## Cs2BiSbS4 in P3m1, superlattice with a 3 + 3 repeat
r²SCAN results
hole mass (harmonic mean over directions): 1.902 m_e

## MnRuAs2P2 in P2/m, superlattice with a 1 + 1 repeat
LDA results
net magnetic moment: 0.2 μB per atom

## V6MoFe in Pm-3
MACE-MPA-0 (machine-learned potential) results
bulk modulus: 154 GPa

## Ti2RuIr in Fm-3m
optB86b-vdW results
remark: doubtful: it includes the strain energy of another functional's geometry
formation energy: -0.8 eV per atom

## orthorhombic TaNi3
PBEsol results
formation energy: -0.4 eV per atom

## Mg4La6GaSn in Cmmm, superlattice with a 1 + 1 repeat
PBEsol results
volume: 29 Å³ per atom

## YHoGa4 in F-43m, superlattice with a 1 + 1 repeat
MACE-MPA-0 (machine-learned potential) results
volume: 20 Å³ per atom

## CuPt-ordered AlGaAs2 in R3m
r²SCAN results
volume: 23 Å³ per atom

## Rh3Ni in Pm-3m
PBEsol results
volume: 13 Å³ per atom

## ZrTiGaC in Pm, 1 + 1 superlattice
r²SCAN results
mean distance from Zr to its 3 nearest neighbours: 2.277 Å
mean distance from Ti to its 3 nearest neighbours: 2.146 Å

## chalcopyrite ZnSnAs2
SCAN+rVV10 results
remark: doubtful: it includes the strain energy of another functional's geometry
formation energy: -0.2 eV per atom
experiment: formation enthalpy = -58.6 kJ/mol, or -0.152 eV/atom

## CsAuHgTeSe in Aem2, superlattice with a 1 + 1 repeat
HSE06 results
volume: 36 Å³ per atom

## Ga4P2AsSb in I-4
HSE06 results
theoretical band gap: 1.5 eV

## TiRhCu4 in F-43m
PET-OMat-S (machine-learned potential) results
longitudinal speed of sound in a polycrystal: 5.149 km/s
transverse speed of sound in a polycrystal: 2.511 km/s
elastic Debye temperature: 358.5 K

## cubic CaSiO3 perovskite in Pm-3m
r²SCAN results
mean electron effective mass: 0.39 electron masses

## CoInSn in P4/mbm, 1 + 1 superlattice
MACE-MPA-0 (machine-learned potential) results
formation energy: 0.0 eV per atom

## Hf2Zr4Pt3Rh3 in Pmmm, 1 + 1 superlattice
r²SCAN results
formation energy: -1.1 eV per atom

## TiW in Pm-3m
r²SCAN results
remark: doubtful: two programs disagree under PBEsol
refractive index at 589 nm: 2.501

## LaWFe in Imma
PBEsol results
density: 11.61 g/cm³
mean distance to the nearest neighbour: 2.740 Å
lattice constant a: 5.276 Å
lattice constant b: 5.761 Å
lattice constant c: 7.127 Å
mean distance from La to its 16 nearest neighbours: 3.182 Å

## FeCoNi3 in R3m
r²SCAN results
theoretical band gap: 0.0 eV

## NaFeF3 in Cmcm
MACE-MPA-0 (machine-learned potential) results
remark: doubtful: it relaxed to a cell whose proportions differ from the given one's by over 8%
volume: 13 Å³ per atom
experiment: volume = 11.95 Å³/atom (300 K, diffraction)

## Sr2LiCuP2 in Pmm2, 1 + 1 superlattice
r²SCAN results
density: 3.949 g/cm³
mean distance to the nearest neighbour: 2.653 Å
lattice constant a: 4.170 Å
lattice constant b: 4.284 Å
lattice constant c: 7.244 Å
mean distance from Cu to its 3 nearest neighbours: 2.384 Å

## Zr3AlB in Pm-3m
OFR2 results
theoretical band gap: 0.0 eV

## Zr6SnPb in P-3m1, superlattice with a 2 + 2 repeat
r²SCAN results
density: 8.019 g/cm³
mean distance to the nearest neighbour: 3.156 Å
lattice constant a: 6.334 Å
lattice constant c: 10.41 Å
mean distance from Sn to its 12 nearest neighbours: 3.163 Å
mean distance from Pb to its 12 nearest neighbours: 3.181 Å

## InGa3PNAs2 in Pm, 2 + 2 superlattice
HSE06 results
remark: doubtful: it includes the strain energy of another functional's geometry
formation energy: -0.2 eV per atom

## PuSn2 in P6/mmm
r2SCAN-L results
net magnetic moment: 1.9 μB per atom

## Hf8VMo in P2/m, 1 + 1 superlattice
AM05 results
density of states within about 0.4 eV of the Fermi level: 1.123 states/eV per atom
spin polarisation near the Fermi level: -9.32 %
largest spin moment on one atom: 1.406 μB

## Ta6GaPt in Pm-3
PET-OMAD-S (machine-learned potential) results
shear modulus (Hill average): 84.56 GPa
Young's modulus (Hill average): 222.2 GPa
elastic constant C11: 374.0 GPa
elastic constant C12: 111.3 GPa
elastic constant C44: 62.49 GPa
highest zone-centre vibration of the computed cell: 237.8 cm⁻¹

## Ir2SnGe in P-6m2, superlattice with a 1 + 1 repeat
PET-OMat-S (machine-learned potential) results
volume: 18 Å³ per atom

## Sc4SbAsS2 in R-3m, 1 + 1 superlattice
vdW-DF2 results
remark: doubtful: it includes the strain energy of another functional's geometry
formation energy: -1.5 eV per atom

## MoW3 in Immm
RPA@r2SCAN results
formation energy: 0.0 eV per atom

## Pb3SnSe2Te2 in Cm
HSE06 results
onset of strong absorption (10 per μm): 1.469 eV
reflectance at 589 nm: 57.18 %
refractive index at 589 nm: 6.131
extinction coefficient at 589 nm: 2.535
refractive index at 193 nm: 1.078
extinction coefficient at 193 nm: 1.505